Calculated properties

AlW2Mo5 (I4/mmm) by PET-OMat-S (machine-learned potential) → elastic stiffness coefficient c44 93.74 GPa, Poisson's ratio (Voigt–Reuss–Hill average) 0.324, speed of sound (longitudinal, polycrystalline) 5.555 km/s, transverse elastic wave velocity in the polycrystal 2.832 km/s, θD^el 376.8 K
Li2TlPBr6 (#148) by GAM → formation energy -0.9 eV per atom
Cd3SnSe4 (#121), uniaxially strained by -2% along [100] by MACE-MPA-0 (machine-learned potential) → min. optical phonon freq. at Γ (imag. as negative) 25.22 cm-1
Sr4NiAu (#123) by MACE-MPA-0 (machine-learned potential) → min. optical phonon freq. at Γ (imag. as negative) 15.78 cm-1
L21 Fe2MnGa by PBEsol+DMFT (remark: not the ground state) → largest long-lived d-shell local moment in the paramagnetic state 2.910 μ_B, instantaneous d-shell moment (maximum over sites) 3.224 μ_B
TiRhAg (#15) by GGA-PBEsol → θD^el 286.4 K
LaScO3 (#187) by GGA-PBEsol → formation energy -3.3 eV per atom
TiCo2In (#225) by GGA-PBEsol → min. optical phonon freq. at Γ (imag. as negative) 200.9 cm-1
Ru2Al3 (#139), shear strain of +3.38% between the [100] and [001] directions by r²SCAN → min. optical phonon freq. at Γ (imag. as negative) 146.4 cm-1
MgLuZn (#189) by PET-OMat-S (machine-learned potential) → volume per atom 22 Å3/atom
chalcopyrite CuBSe2 (#122) by r²SCAN → volume per atom 17 Å3/atom
LiGaSSe (#24), (010)-plane biaxial strain: -2% by HSE → calculated minimum direct band gap 3.717 eV, E_strain 3.790 meV/atom, ⟨σ∥⟩ (tension positive) -1.435 GPa
IrRh3 (#47) by AM05 → volume per atom 14 Å3/atom
CrAg8 (#139) by LDA → magnetization M 0.5 Bohr magnetons per atom
WPtS2Se2 (C2/m) by LDA → electronic density of states near the Fermi level (within about 0.4 eV) 0.395 states/eV per atom
NbWCr2 (#225) by LDA → electronic density of states near the Fermi level (within about 0.2 eV) 0.617 states/eV per atom, mean Fermi velocity ⟨vF⟩ 5.278 10⁵ m/s, shear modulus (VRH average) 107.3 GPa, VRH-averaged elastic modulus E 285.1 GPa, elastic stiffness coefficient c11 497.8 GPa, elastic stiffness coefficient c12 164.8 GPa
Mg2Co3Ga (#166), biaxially strained by +2% in the (0001) plane, cell otherwise fixed by r2SCAN+rVV10 → electronic density of states near the Fermi level (within about 0.2 eV) 0.362 states/eV per atom, spin polarization ratio near the Fermi energy -23.01 %, max. atomic spin moment ms 1.635 μ_B, E_strain 10.18 meV/atom, ⟨σ∥⟩ (tension positive) 5.513 GPa
Mo3HfS7Te (#156) by rVV10 → volume per atom 20 Å3/atom
YMo2Al4 (I4/mmm) by GGA-PBEsol → formation energy -0.4 eV per atom
CsBi2F7 (#65), +1.5% [001] uniaxial strain, lateral dimensions fixed by HSE → min. optical phonon freq. at Γ (imag. as negative) -125.3 cm-1
GdScO2 (#166) by GGA-PBEsol → shear modulus (VRH average) 52.07 GPa, VRH-averaged elastic modulus E 136.3 GPa, elastic stiffness coefficient c11 173.1 GPa, elastic stiffness coefficient c12 66.24 GPa, elastic stiffness coefficient c13 88.99 GPa, elastic stiffness coefficient c33 263.8 GPa
SrBrI (P4/nmm) by r2SCAN+D3(BJ) → min. optical phonon freq. at Γ (imag. as negative) 39.00 cm-1, ⟨ε∞⟩ 3.807, mean long-wavelength refractive index 1.951, optical anisotropy Δn (ne − no) 0.008
Cs2Li2TiTe4 (C222) by MACE-MPA-0 (machine-learned potential) → formation energy -1.0 eV per atom
SnSeS (#10) by DD-RSH-CAM → calculated bandgap energy 1.7 eV [measured: SnSeS (alloy, P-3m1): band gap 1.59 eV (nanostructure, diffuse reflectance)]
InNiF6 (#148), uniaxially strained by +3% along [0001] by N12 → electronic density of states near the Fermi level (within about 0.2 eV) 0.523 states/eV per atom, spin polarization ratio near the Fermi energy 100 %, max. atomic spin moment ms 0.792 μ_B
bismuthinite (Bi2S3) (Pnma), +2.4% shear strain between [010] and [100] by HSE06+D3 → min. optical phonon freq. at Γ (imag. as negative) 16.60 cm-1
PtAuGa (#194), in the PtNiGa lattice by r²SCAN → mean nearest-neighbour distance 2.481 angstrom, average distance from the Au site to its 3 nearest neighbors 2.367 angstrom
WMo2Cr (#123) by PBEsol+SOC → electronic density of states near the Fermi level (within about 0.2 eV) 0.621 states/eV per atom, mean Fermi velocity ⟨vF⟩ 4.155 10⁵ m/s
Ga3Al2N2P3 (#119) by PET-MAD-S 1.6 (machine-learned potential) → bulk modulus B 111 GPa
wurtzite CdS (#186), uniaxially strained by +1.5% along [1-100] by GGA-PBEsol → volume per atom 25 Å3/atom [measured: unstrained CdS (P63mc): volume 25.12 Å³/atom (diffraction)]
B5P3AsSb (#160) by MACE-MPA-0 (machine-learned potential) → volume per atom 13 Å3/atom
Mo2Sn2PtS10 (#164) by r2SCAN+rVV10 → min. optical phonon freq. at Γ (imag. as negative) 17.73 cm-1